Simulation summary

At the HSE06+D3 level, monoclinic P$_{2}$Te$_{3}$ (P2$_{1}$/c) shows a mean atomic volume of 26.4 Å3/atom. According to r²SCAN, hexagonal Zr$_{6}$MnBi$_{2}$ (P$\bar{6}$2m) has a spectral width of the hyperbolic region of 0.00 eV, a CIELAB chroma of 6, a lightness L* of 77, a CIELAB red–green component of 1, a colour coordinate b* of 6 and a smallest eigenvalue of the plasma frequency tensor of 1.03 eV. At the r2SCAN+rVV10 level, the (001) surface of Cu2CdGeTeSe3 (Cm) (remark: may be polar) shows a surface energy per unit area of 0.86 J/m^2. At the r²SCAN level, the orthorhombic TaPt$_{3}$ (001) surface (Pmmn) shows a surface energy per unit area of 1.95 J/m^2. According to r²SCAN, rhombohedral Zr$_{3}$TiN$_{4}$ (R$\bar{3}$m) has a ΔE$_{f}$ of -1.90 eV/atom. According to r²SCAN, orthorhombic EuGd$_{3}$S$_{4}$ (Pmmm) has a mean atomic volume of 22.5 Å3/atom. According to r²SCAN, D022 HfAl3 (I4/mmm) has an rms group velocity of electrons at the Fermi energy of 7.56 10⁵ m/s, a plasma energy along the a direction of 5.17 eV, a plasma frequency along the b axis of 5.17 eV and an intraband plasma frequency for c-axis polarisation of 4.76 eV. At the r²SCAN level, GdPd2O4 (I41/a) (remark: the magnetic order is undecided) shows a total magnetic moment per atom of 0.00 μB/atom. According to r²SCAN, tetragonal CoGa$_{3}$ (P4$_{2}$/mnm) has a phonon-limited resistivity at 300 K along the most conductive direction (r2SCAN, with any spin-orbit correction) of 69.18 μΩ·cm. According to r2SCAN+rVV10, the monoclinic AgCdInSe$_{3}$ (010) surface (Cm) has an ionisation energy of 5.72 eV. According to r2SCAN+DMFT at 600 K with a fixed double counting, paramagnetic, from the conductivity under 0.5 eV, hexagonal Fe$_{3}$InGe$_{2}$ (P6/mmm) has a plasma energy from the DMFT conductivity integrated up to 0.5 eV of 3.89 eV. According to Boltzmann equation in r2SCAN+U, with F's mass set to 107.9, monoclinic Ag$_{3}$F$_{8}$ (P2$_{1}$/c) (temperature: 300, mass of: F, mass: 107.9) (remark: without scattering by spins) has a directionally averaged κ$_{L}$ at 300 K from the r2SCAN+U phonon BTE with one element's mass altered of 0.68 W/m·K, a κ$_{L}$ along the highest-κ$_{L}$ direction with one element's mass modified (BTE, r²SCAN+U, 300 K) of 0.99 W/m·K, a r2SCAN+U BTE phonon thermal conductivity κ$_{ph}$ in the direction of poorest heat conduction at 300 K, with one element's atomic mass changed of 0.50 W/m·K, a κ$_{L}$,max/κ$_{L}$,min at 300 K with the mass of one element modified (r²SCAN+U, BTE) of 2.00, a r2SCAN+U BTE mean phonon thermal conductivity κ$_{ph}$ at 300 K with no isotope disorder and the mass of one element substituted of 0.69 W/m·K and an a-axis phonon thermal conductivity κ$_{ph}$ at T = 300 K (Boltzmann transport, r2SCAN with Hubbard U, one element's mass artificially changed) of 0.51 W/m·K. According to TASK, monoclinic In$_{3}$AsSe$_{2}$S (Cm) has a theoretical TASK band gap indirectness (E$_{dir}$ − E$_{g}$) of 0.02 eV. According to HSE06, on the structure from r2SCAN, of the electrons alone, at long wavelengths, triclinic Ca$_{3}$Al$_{3}$N$_{5}$ (P$\bar{1}$) has a HSE06 birefringence of 0.032 and a refractive index from the HSE06 hybrid functional of 2.137. At the r2SCAN+rVV10 level, orthorhombic Ba$_{3}$ThTe$_{7}$ (Imm2) shows a κ$_{lat}$ along the a axis at 300 K from the phonon Boltzmann equation in r2SCAN of 0.80 W/m·K, a b-axis lattice thermal conductivity at 300 K from the Boltzmann transport equation with r2SCAN of 0.58 W/m·K, a lattice thermal conductivity along the c axis at 300 K (BTE, r2SCAN) of 0.65 W/m·K, a κ-weighted median phonon MFP (r2SCAN, BTE, 300 K) of 12.6 nm, a direction-averaged phonon thermal conductivity of the isotopically pure crystal at 300 K from the Boltzmann transport equation with r2SCAN of 0.68 W/m·K and a proportion of heat-carrying phonon scattering due to four-phonon interactions in an r2SCAN BTE calculation at 300 K of 12.5 %. As measured, Ba2In2O5 (Ima2) has an optical gap of 2.94 eV (at an unstated temperature, by diffuse reflectance spectroscopy, on a polycrystal). At the HSE level, orthorhombic barium indate (Pbca) shows a theoretical E$_{g}$^dir of 3.38 eV.